Calculated properties

GGA-PBEsol gives monoclinic Al1 B3 Ga2 N2 P4 [#8] (-0.75% biaxial strain in the (001) plane) (remark: without LO-TO splitting) a maximum zone-center phonon frequency (no LO-TO splitting) of 929 1/cm.
r²SCAN gives trigonal Ba2 H2 S1 [#164] (at 1.5 GPa) an a of 4.453 angstrom, a lattice constant c of 7.262 angstrom, a density of 4.111 g/cm3, a nearest-neighbor distance averaged over all atoms of 2.774 angstrom, a shortest Ba–neighbor distance in the first coordination shell of 2.678 angstrom and a maximum distance from Ba to its first-shell neighbors of 2.729 angstrom.
PET-OMat-S (machine-learned potential) predicts that cubic Ag1 Au1 Hf1 Zn1 [#216] (remark: without LO-TO splitting) has a maximum zone-center phonon frequency (no LO-TO splitting) of 137 1/cm.
r²SCAN predicts that trigonal Cs1 I3 Na2 [#164] has a mh* (harmonic average over directions) of 1.092 m0.
SevenNet-0 (machine-learned potential) gives monoclinic Br2 Cl1 H1 Na4 [#10] an atomic volume of 23.5 A^3/atom.
LDA (VWN) predicts that orthorhombic Pd1 Ti2 [#69] has an average DOS within approximately ±0.4 eV of the Fermi level of 0.808 states/eV per atom.
Stillinger-Weber (force field) predicts that Cd4HgTe5 [R3m] (+3% shear strain between [11-20] and [0001]) has a min. optical phonon freq. at Γ (imag. as negative) of 26.53 1/cm.
HSE gives orthorhombic S2 Se2 Te1 Zn5 [#44] a theoretical Eg (direct) of 2.132 eV.
GGA-PBEsol predicts that TiNbAu [P-3m1] has an atomic volume of 16.5 A^3/atom.
GGA-PBEsol gives In2SbTe [P4/mmm] an intrinsic resistivity at 300 K of 19.1 micro-ohm cm.
rSCAN gives monoclinic HfO₂ (at 6 GPa) a theoretical Eg (direct) of 4.802 eV. Measurements on HfO2 (monoclinic, P21/c) at ambient pressure find a smallest direct gap of 5.61 eV (powder, 300 K, diffuse reflectance).
PET-MAD-S 1.6 (machine-learned potential) gives tetragonal Ga2 Mg1 N4 Si1 [#121] (-3% biaxial strain in the (001) plane) an atomic volume of 10.7 A^3/atom.
optB86b-vdW predicts that trigonal Re1 S3 Te1 W1 [#156] has an atomic volume of 19.3 A^3/atom.
PBEsol+SOC gives rhombohedral Mo1 O6 Si1 Sn2 [#146] a total magnetic moment per atom of 0.20 μ_B/atom.
HISS gives tetragonal Ag2 Ba1 Se4 Si1 [#121] (+0.5% biaxial strain in the (001) plane) a theoretical Eg (direct) of 2.264 eV, a strain energy of 0.321 meV per atom and an average in-plane stress (σxx + σyy)/2 (tensile > 0) of 0.388 GPa.
PET-MAD-S 1.6 (machine-learned potential) gives trigonal Ti5 W4 [#164] a bulk modulus of 165 GPa.
r²SCAN gives trigonal Mo1 S2 Se2 V1 [#156] (at 1 GPa) an average DOS within approximately ±0.2 eV of the Fermi level of 0.143 states/eV per atom, a spin polarisation in the vicinity of the Fermi level of -64.72 % and a maximum site-projected spin moment of 1.024 Bohr magnetons.
r2SCAN+rVV10 gives tetragonal Co1 Mo1 Nb2 [#123] (remark: doubtful: it includes the strain energy of another functional's geometry) a formation energy of -0.10 eV/atom.
r2SCAN+rVV10 gives trigonal Co1 Ni1 Sb4 W2 [#164] a formation energy of 0.26 eV/atom.
vdW-DF3-opt2 gives trigonal Ba1 La1 Pd2 Sb2 [#164] (remark: doubtful: it includes the strain energy of another functional's geometry) a formation energy of -1.03 eV/atom.
GGA-PBEsol predicts that orthorhombic Ge4 Nb3 Ti4 Zr1 [#38] has an average DOS within approximately ±0.4 eV of the Fermi level of 0.669 states/eV per atom, a Hill shear modulus of 72.70 GPa, a VRH Young's modulus of 189.5 GPa, a maximum phonon frequency at Γ (simulation cell) of 365.3 1/cm, an energy relative to the composition-weighted average of NbTiGe and ZrTiGe in their I4/mmm forms of -3.471 meV per atom and a VRH Poisson's ratio of 0.303.
HSE gives BaSrPtGe [R3m] a formation energy of -0.76 eV/atom.
GGA-PBEsol gives triclinic Hf2 Nb1 S12 V5 [#1] an atomic volume of 18.7 A^3/atom.
DFT-LDA predicts that cubic Ta3 Te1 [#223] has an average DOS within approximately ±0.2 eV of the Fermi level of 0.528 states/eV per atom.
r²SCAN predicts that 8H-ZnS [P63mc] (+1.6% biaxial strain in the (11-20) plane, other dimensions held) has a strain energy of 5.567 meV per atom and an average in-plane stress (σxx + σyy)/2 (tensile > 0) of 2.755 GPa.
PBEsol+DMFT predicts that tetragonal Ge1 Mn2 Pt1 [#123] has a maximum long-time d-shell magnetic moment in the paramagnetic phase of 3.470 Bohr magnetons and a maximum short-time (τ = 0) d-shell moment of 3.644 Bohr magnetons.
r²SCAN predicts that tetragonal Ca1 Cd4 Zn2 [#139] has a theoretical Eg of 0.00 eV.
r2SCAN+SOC predicts that trigonal Cl6 Cs1 Ga1 Pb1 [#149] has an atomic volume of 35.3 A^3/atom.
r²SCAN predicts that monoclinic As1 F4 K1 [#5] has a static k value of 6.2.
PET-MAD-S 1.6 (machine-learned potential) predicts that HgCdSSe [R3m] has a formation energy of -0.50 eV/atom.
SOGGA11 gives orthorhombic Cd1 Hg3 Rh2 [#65] (+1.5% uniaxial strain along [010]) an average DOS within approximately ±0.2 eV of the Fermi level of 0.408 states/eV per atom, a strain energy of 0.591 meV per atom and a uniaxial stress (tension positive) of 1.053 GPa.
r²SCAN gives orthorhombic Hg1 Mg2 S1 Te2 [#44] (remark: without LO-TO splitting) a maximum zone-center phonon frequency (no LO-TO splitting) of 318 1/cm.